Compound, Space group, Case, Method, Remark, Result, experiment
FeKO6Sc2, No. 148, fixed KLa2FeO6 cell, DFT-r2SCAN, without LO-TO splitting, ω_max(Γ) 642 cm^-1, -
Au2InY3, No. 123, -, r2SCAN+SOC, -, V/N 24 Å3/atom, -
InSb, No. 141, -, DFT-r2SCAN, -, "electronic density of states near the Fermi level (within about 0.2 eV) 0.501 states/eV per atom; direction-averaged Drude plasma frequency 9.043 eV; ħω_p,ab 9.041 eV; c-axis unscreened plasma energy 9.048 eV; direction-averaged ρλ 8.115 10⁻¹⁶ Ω m²; resistivity–mean free path product in the basal plane 8.062 10⁻¹⁶ Ω m²", -
RbBiIn2Cl6, R3, -, DFT-r2SCAN, doubtful: it relaxed to a cell whose proportions differ from the given one's by over 8%, softest optical mode frequency at q = 0 (negative if unstable) 28.87 cm^-1, -
ordered Sc0.75In0.25N, No. 65, +1.5% (001) biaxial strain, DFT-HSE06, -, computed minimum direct band gap 1.818 eV, -
As3BiIn4, No. 215, -, r2SCAN0, doubtful: the cell isn't fully relaxed, computed band-gap energy 0.6 eV, -
BaNi2O7Ti2, No. 139, -, DFT-PBEsol, not the ground state; without LO-TO splitting, ω_max(Γ) 619 cm^-1, -
CdMg5S2Se4, No. 1, -, DFT (LDA), -, effective mass of electrons 0.18 m₀, -
ordered Ga0.75Al0.25Sb0.25P0.75, No. 6, fixed Ga3AlSbAs3 cell, DFT-PBEsol, without LO-TO splitting, ω_max(Γ) 352 cm^-1, -
PbSSeSn, No. 10, -0.5% uniaxial strain parallel to [100], DFT-PBEsol, -, softest optical mode frequency at q = 0 (negative if unstable) -46.40 cm^-1, -
CuIr, No. 166, -, DFT-r2SCAN, doubtful, basal-plane resistivity due to electron-phonon scattering at 300 K 12.69 μΩ-cm; phonon resistivity ρph parallel to c at T = 300 K 13.81 μΩ-cm; electron-phonon coupling strength λ 0.490; mean free path of electrons at 300 K 4.697 nm, -
Cd2O2PbS2Sr, No. 156, -, rVV10, without LO-TO splitting, ω_max(Γ) 489 cm^-1, -
double perovskite Ba2O6ScTa, No. 225, -, r2SCAN-L, -, computed band-gap energy 3.3 eV, "band gap 4.66 eV (powder, diffuse reflectance)"
AlBaInPd, No. 160, -, DFT-HSE06, -, electronic density of states near the Fermi level (within about 0.2 eV) 0.734 states/eV per atom; mean magnitude of the group velocity on the Fermi surface 4.383 10⁵ m/s; Voigt–Reuss–Hill shear modulus 20.58 GPa; Young's modulus (Voigt–Reuss–Hill average) 53.97 GPa; C11 98.37 GPa; C12 35.23 GPa, -
Al2Se4Zn, No. 121, -, DFT-HSE06, -, computed band-gap energy 3.1 eV, "Al2Se4Zn (I-4): band gap 3.52 eV (13 K, optical energy gap)"
ordered Mg0.5Cd0.25Zn0.25Te0.25Se0.75, No. 25, -, DFT-HSE06, -, mixing energy relative to Mg2CdZnTe4 and Mg2CdZnSe4 in the Pmm2 structure 7.411 meV per atom, -
RbKCd2P2, P-3m1, -, DFT-PBEsol, -, hole effective mass (harmonic mean over directions) 0.075 m₀; Voigt–Reuss–Hill shear modulus 21.37 GPa; Young's modulus (Voigt–Reuss–Hill average) 52.74 GPa; C11 97.46 GPa; C12 36.85 GPa, -
CsS2Sc, No. 166, -, PET-MAD-S 1.6 (machine-learned potential), -, Voigt–Reuss–Hill shear modulus 28.78 GPa; Young's modulus (Voigt–Reuss–Hill average) 72.33 GPa; C11 91.44 GPa; C12 27.07 GPa; C13 25.51 GPa; C33 107.9 GPa, -
S5SrZn4, No. 12, -, DFT-PBEsol, without LO-TO splitting, ω_max(Γ) 328 cm^-1, -
CaYAgGa, F-43m, -, DFT-PBEsol, -, Debye temperature from elastic wave velocities 264.4 K, -
ordered TiPtGe0.5Sn0.5, No. 160, -, DFT-PBEsol, -, K0 159 GPa, -
Sr2TeBr2, R-3m, -, rVV10, -, softest optical mode frequency at q = 0 (negative if unstable) 55.09 cm^-1, -
CaN4Si2Zn, No. 82, -, PET-MAD-S 1.6 (machine-learned potential), -, V/N 11 Å3/atom, -
ordered Hg0.4Zn0.6S0.4Te0.6, No. 44, +1% uniaxial strain parallel to [100], Stillinger-Weber (force field), -, E_strain 0.461 meV per atom; uniaxial stress σ (positive in tension) 0.546 GPa, -